DFT results

Formula  Symmetry  System  Theory  Remark  Result  measured
scheelite-type INaO4  -  biaxial ε∥ = +1%, (001) plane  GGA-PBEsol  -  lowest zone-center optical phonon frequency (negative if imaginary) 89.15 cm⁻¹; mean clamped-ion dielectric constant 3.317; polarization-averaged long-wavelength refractive index 1.821  unstrained INaO4 (H0_4, tetragonal, I41/a): refractive index = 1.705 (at 589 nm, in the basal plane)
PtPu  R-3m, #166  -  LDA  not the ground state  magnetic moment per atom 1.81 μB per atom  PtPu (Cmcm): saturation moment per atom = 0.11 μB (magnetisation)
CH2ClI  Pna21, #33  -  DD-RSH-CAM  -  calculated VBM–CBM gap 6.41 eV  -
PdRh5  P-3m1, #164  -  GGA-PBEsol  -  DOS within ~0.2 eV of EF 1.385 states/eV per atom  -